Computed values

Task: estimate the DFT-PBEsol result for tetragonal Bi2Se [I41/amd].
Answer: density 8.781 g/cm3, mean nearest-neighbour distance 2.938 Å, lattice parameter a 8.169 Å, unit-cell edge length c 5.633 Å and ⟨d_NN⟩ (Bi site, 6-fold coordination) 3.121 Å

Q: What does DFT-PBEsol give for orthorhombic Ba3EuSi8 [Cmmm]?
A: The density is 4.669 g/cm3, the mean nearest-neighbour distance is 2.681 Å, the lattice parameter a is 8.302 Å, the lattice parameter b is 9.640 Å, the unit-cell edge length c is 7.009 Å and the ⟨d_NN⟩ (Eu site, 12-fold coordination) is 3.349 Å.

Task: estimate the r2SCAN+D3(BJ) result for trigonal Al4N3Sb [P3m1] (remark: doubtful: the cell may not be fully relaxed).
Answer: density 2.750 g/cm3 and unit-cell edge length c 38.62 Å

Task: estimate the DFT-PBEsol result for monoclinic ZrGeSiO6 [P2].
Answer: density 2.909 g/cm3, mean nearest-neighbour distance 1.698 Å, lattice parameter a 5.325 Å, lattice parameter b 6.129 Å, unit-cell edge length c 5.657 Å and β (conventional cell) 117.1 deg

Q: What does rev-vdW-DF2 give for orthorhombic Pd3AlPb2Cl2 [Imm2]?
A: The density is 7.619 g/cm3, the mean nearest-neighbour distance is 2.636 Å, the lattice parameter a is 3.884 Å, the lattice parameter b is 4.536 Å, the unit-cell edge length c is 20.58 Å and the first-shell ⟨d⟩ at the Cl site is 2.690 Å.

Q: What does DFT-PBEsol give for tetragonal LiPd2Sn2 [P4/nmm]?
A: The density is 7.204 g/cm3, the mean nearest-neighbour distance is 2.731 Å, the lattice parameter a is 4.315 Å, the unit-cell edge length c is 11.32 Å and the ⟨d_NN⟩ (Li site, 16-fold coordination) is 3.439 Å.

Task: estimate the DFT-PBE result for orthorhombic Hf2TiNbSi4 [Pmmm].
Answer: density 7.686 g/cm3, mean nearest-neighbour distance 2.664 Å, lattice parameter a 3.735 Å, lattice parameter b 4.626 Å, unit-cell edge length c 7.629 Å and ⟨d_NN⟩ (Nb site, 10-fold coordination) 2.864 Å

Task: estimate the DFT-PBE result for trigonal AgInOTe [P3m1].
Answer: density 6.505 g/cm3, mean nearest-neighbour distance 2.402 Å, lattice parameter a 3.764 Å, unit-cell edge length c 7.619 Å and ⟨d_NN⟩ (Te site, 4-fold coordination) 2.862 Å

Q: What does DFT-PBEsol give for FeSi-type RuSi [P213] (-1.5% isotropic strain within the (001) plane)?
A: The density is 8.426 g/cm3, the mean nearest-neighbour distance is 2.374 Å, the minimum first-shell distance around Ru is 2.374 Å, the longest Ru–neighbour distance in the first coordination sphere is 2.873 Å and the (001) out-of-plane strain is 1.750 %.
In the lab, unstrained RuSi (FeSi type, P213) shows a density of 8.25 g/cm³.

Task: estimate the DFT-PBE result for bronze-phase TiO2.
Answer: density 3.620 g/cm3, mean nearest-neighbour distance 1.866 Å, lattice parameter a 12.29 Å, lattice parameter b 3.763 Å, unit-cell edge length c 6.627 Å and β (conventional cell) 107.0 deg
When it is measured, the density is 3.73 g/cm³ (TiO2(B), monoclinic) and a = 12.179, b = 3.741, c = 6.525 Å (powder, diffraction, on the paper's own axes).

Task: estimate the DFT-PBEsol result for cubic K3As [Fm-3m] (+2% isotropic strain within the (110) plane).
Answer: density 2.391 g/cm3, mean nearest-neighbour distance 3.473 Å, minimum first-shell distance around K 3.466 Å, longest K–neighbour distance in the first coordination sphere 3.560 Å and (110) out-of-plane strain -0.967 %
In experiments on unstrained K3As (hexagonal, P63/mmc), the density is 2.14 g/cm³ (calculated density).

Task: estimate the DFT-PBEsol result for trigonal ordered Hg0.5Zn0.5Se [P3m1].
Answer: density 6.881 g/cm3, mean nearest-neighbour distance 2.503 Å, lattice parameter a 4.145 Å, unit-cell edge length c 6.876 Å and ⟨d_NN⟩ (Se site, 4-fold coordination) 2.556 Å

Q: What does DFT-PBEsol give for Li2BaGa2 [I4/mmm]?
A: The density is 4.157 g/cm3, the mean nearest-neighbour distance is 2.752 Å, the lattice parameter a is 4.944 Å, the unit-cell edge length c is 9.498 Å and the ⟨d_NN⟩ (Ba site, 18-fold coordination) is 3.561 Å.

Task: estimate the DFT-PBE result for rhombohedral Sc2O3 [R3m].
Answer: density 3.648 g/cm3, mean nearest-neighbour distance 2.067 Å, lattice parameter a 3.421 Å, unit-cell edge length c 18.59 Å and first-shell ⟨d⟩ at the Sc site 2.130 Å
Measurements on Sc2O3 (body-centred cubic, Ia-3) find a density of 3.864 g/cm³.

Task: estimate the r2SCAN+rVV10 result for trigonal PbBr2 [P3m1].
Answer: density 5.784 g/cm3, mean nearest-neighbour distance 3.041 Å, lattice parameter a 4.409 Å, unit-cell edge length c 18.78 Å and ⟨d_NN⟩ (Br site, 3-fold coordination) 3.042 Å
In the lab, PbBr2 (Pnma) shows a density of 6.67 g/cm³.

Q: What does DFT-PBE give for Pd2GeSi [Pmn21]?
A: The density is 8.233 g/cm3, the mean nearest-neighbour distance is 2.499 Å, the lattice parameter a is 3.449 Å, the lattice parameter b is 5.830 Å, the unit-cell edge length c is 6.290 Å and the ⟨d_NN⟩ (Pd site, 10-fold coordination) is 2.734 Å.